Calculated properties

CSe$_{2}$ [Cmce]; PET-OMat-S+D3(BJ) (machine-learned potential) (remark: doubtful: it relaxed to a cell whose proportions differ from the given one's by over 8%); ΔE (vs. P42/mnm phase): -11.90 meV/atom
Pd; MACE-MPA-0 (machine-learned potential); average volume per atom: 15.5 Å^3/atom [expt.: volume = 14.71 Å³/atom (diffraction)]